Measurements on Ge (Fd-3m) find a volume of 22.63 Å³/atom (298 K, diffraction). DFT-LDA predicts that Ge (I4/mmm) has an average volume per atom of 24 Å³ per atom.

PET-OMat-S (machine-learned potential) gives orthorhombic In₂Ti₃V (Amm2) an average volume per atom of 18 Å³ per atom.